With r2SCAN+U+rVV10, we obtain for CaPbMnCl6 in P-31c an atomic volume of 27 Å³/atom.
Calculations on CsLiThO3 in Cmcm with DFT-r2SCAN yield an atomic volume of 19 Å³/atom.
With DFT-r2SCAN, we obtain for Zr2PdPtCu2In2 in P-4m2 an atomic volume of 17 Å³/atom.
Calculations on LiAg2Br3 in Cc with r2SCAN+rVV10 yield an atomic volume of 28 Å³/atom.
With r2SCAN+rVV10, we obtain for CrPSe3S in C2/m an atomic volume of 23 Å³/atom.
Calculations on Ti2Zn3Ga3 in Pmmm with DFT-r2SCAN yield an atomic volume of 15 Å³/atom.
With DFT-r2SCAN, we obtain for Y2CoGe6 in Amm2 an atomic volume of 19 Å³/atom.
With DFT-r2SCAN, we obtain for PdS2 in Pnnm an atomic volume of 18 Å³/atom. As measured, PdS2 (Pbca) has a volume of 18.99 Å³/atom (diffraction).
Calculations on C11H16N3O8P in P-1 with r2SCAN+rVV10 yield an atomic volume of 9 Å³/atom.
With DFT-r2SCAN, we obtain for Cu2RhGa in P4/mmm an atomic volume of 13 Å³/atom.
Calculations on CsTlUCl6 in P-31c with r2SCAN+U yield an atomic volume of 37 Å³/atom.
With r2SCAN+U+rVV10, we obtain for RbFeRuCl6 in C2 an atomic volume of 28 Å³/atom.
With r2SCAN+rVV10, we obtain for BaGdCuSeS2 in Cmcm an atomic volume of 24 Å³/atom.
With DFT-r2SCAN, we obtain for Cs4Au2O in C2/m an atomic volume of 38 Å³/atom.
With DFT-r2SCAN, we obtain for Nd3CuGeS7 in P63 an atomic volume of 22 Å³/atom.
Calculations on CaIrGa4 in Pmma with DFT-r2SCAN yield an atomic volume of 18 Å³/atom.
Calculations on CdNpBr6 in C2/m with r2SCAN+rVV10 yield an atomic volume of 32 Å³/atom.
With DFT-r2SCAN, we obtain for Mo2CoPt8 in C2/m an atomic volume of 15 Å³/atom.
With r2SCAN+rVV10, we obtain for SiPI in Pca21 an atomic volume of 28 Å³/atom.
With DFT-r2SCAN, we obtain for SbAsO4 in C2/c an atomic volume of 12 Å³/atom. Experiment gives SbAsO4 (P21/m) a volume of 14.65 Å³/atom (diffraction).
Calculations on BaTeS3 in Pna21 with r2SCAN+rVV10 yield an atomic volume of 29 Å³/atom.
With DFT-r2SCAN, we obtain for Ir2SnGe in Pmmn an atomic volume of 18 Å³/atom.
Calculations on Zr3TaZn8 in R3m with DFT-r2SCAN yield an atomic volume of 16 Å³/atom.
Calculations on LiPdPSe4 in I4/mcm with DFT-r2SCAN yield an atomic volume of 25 Å³/atom.
With r2SCAN+U, we obtain for SrCuZn(PO4)2 in P-1 an atomic volume of 12 Å³/atom.
With DFT-r2SCAN, we obtain for HfNbFeSi2 in C2/m an atomic volume of 15 Å³/atom.
With r2SCAN+rVV10, we obtain for Cs2RbTlBi2 in Ibam an atomic volume of 47 Å³/atom.
Calculations on Tl3U2PuS6 in C2/m with r2SCAN+rVV10 yield an atomic volume of 27 Å³/atom.
Calculations on CuGa2Se3S in P1 with DFT-r2SCAN yield an atomic volume of 23 Å³/atom.
With DFT-r2SCAN, we obtain for ZrCu5 in P6/mmm an atomic volume of 14 Å³/atom.
Calculations on WPd2Au in P4/mmm with DFT-r2SCAN yield an atomic volume of 16 Å³/atom.
Calculations on Na4AlCr3O8 in R-3m with r2SCAN+U yield an atomic volume of 10 Å³/atom.